Calculations on orthorhombic LiCaTa$_{2}$O$_{6}$F (space group Imma, no. 74) with HSE yield a calculated band-gap energy of 5.35 eV.

With GW (G0W0@r2SCAN), we obtain for wolframite-type iron(III) niobate a calculated band-gap energy of 2.96 eV. As measured, it has an optical gap of 2.04 eV (monoclinic, powder, diffuse reflectance).

With HSE, we obtain for tetragonal C$_{28}$H$_{16}$N$_{10}$NiS$_{4}$ (space group I$\bar{4}$, no. 82) a calculated band-gap energy of 2.23 eV.

Calculations on trigonal Ta$_{2}$Fe (space group P$\bar{3}$m1, no. 164) with r²SCAN yield a calculated band-gap energy of 0.00 eV.

Calculations on trigonal RhGeSbO$_{6}$ (space group P$\bar{3}$1c, no. 163) with HSE yield a calculated band-gap energy of 2.80 eV.

With r²SCAN, we obtain for rhombohedral PbHg$_{2}$TeO$_{6}$ (space group R$\bar{3}$, no. 148) a calculated band-gap energy of 1.54 eV.

With HSE, we obtain for cubic neptunium dioxide (space group Fm$\bar{3}$m, no. 225) a calculated band-gap energy of 2.71 eV. Measurements on NpO2 (Fm-3m) find a band gap of 2.85 eV (film, 295 K, optical absorption).

With HSE, we obtain for rhombohedral K$_{5}$ClF$_{4}$ (space group R$\bar{3}$m, no. 166) a calculated band-gap energy of 6.06 eV.

Calculations on Pmnb lithium manganese silicate with HSE yield a calculated band-gap energy of 4.87 eV.

With HSE, we obtain for monoclinic gold pentafluoride (space group C2/c, no. 15) a calculated band-gap energy of 0.00 eV.

Calculations on monoclinic KLaCdO$_{3}$ (space group P2$_{1}$/m, no. 11) with HSE yield a calculated band-gap energy of 3.73 eV.

With r2SCAN+U, we obtain for orthorhombic RaEu$_{2}$NiO$_{5}$ (space group Immm, no. 71) a calculated band-gap energy of 0.21 eV.

Calculations on K3CdPu2O9 (space group P-3m1) with HSE yield a calculated band-gap energy of 2.23 eV.

With HSE, we obtain for ZnB12H12 (space group P-1, no. 2) a calculated band-gap energy of 5.64 eV.

Calculations on trigonal CsYVBr$_{6}$ (space group P312, no. 149) with HSE yield a calculated band-gap energy of 4.01 eV.

With HSE, we obtain for hexagonal zinc oxide (space group P6$_{3}$mc, no. 186) a calculated band-gap energy of 2.44 eV. When ZnO (phase not stated) is measured, the band gap is 3.37 eV (intrinsic ZnO).